DFT results

[r2SCAN50] SnNa2GeCl6 in R3: calculated band gap = 7.07 eV
[HSE06 hybrid DFT] Rb3KBr4F4 in Amm2: calculated band gap = 3.48 eV
[HSE06 hybrid DFT] Pt5Cu in Amm2: calculated band gap = 0.00 eV
[DFT-LDA] Ni4Mn3Co in P4/mmm, uniaxial strain ε = +1.6% along [110] (remark: not the ground state): calculated band gap = 0.00 eV
[optB86b-vdW] CdPt4Ba in F-43m, in the unit cell of BaPt4In: calculated band gap = 0.00 eV
[PBEsol+D3] COSe in R3m (remark: doubtful: it relaxed to a cell whose proportions differ from the given one's by over 8%): calculated band gap = 3.46 eV
[DFT-LDA] NiIr3Si2 in P-4m2: calculated band gap = 0.00 eV
[DD-r2SCANH] boron nitride in F-43m: calculated band gap = 6.71 eV [experiment: band gap = 6.4 eV (zincblende, 300 K, indirect)]
[r2SCAN meta-GGA] Cr3Sr2As2O2 in I-4m2, (001)-plane biaxial strain: -3%, cell clamped out of plane: calculated band gap = 0.00 eV
[vdW-DF3-opt1] scandium orthoniobate in P21/c: calculated band gap = 2.08 eV [experiment: ScNbO4 (monoclinic wolframite-type, P2/c): band gap = 4.8 eV (powder, UV-vis diffuse reflectance)]
[MS-PBEl] aluminium antimonide, at 3 GPa: calculated band gap = 1.42 eV [experiment: AlSb (F-43m) at ambient pressure: band gap = 1.6 eV (300 K)]
[HSEsol+SOC] GaNb4Si in I422: calculated band gap = 0.00 eV
[HSE06 hybrid DFT] HgCaCl2 in R-3m: calculated band gap = 3.62 eV
[HSE12] Zn2CuTa in P4mm: calculated band gap = 0.00 eV
[DFT (PBEsol)] TiSrP2O8 in C2/m: calculated band gap = 2.65 eV [experiment: TiSrP2O8 (phase not stated): optical gap = 3.6 eV (UV absorption edge, UV-Vis absorption)]
[r2SCAN meta-GGA] Mg7HgO8 in Pmmm: calculated band gap = 1.91 eV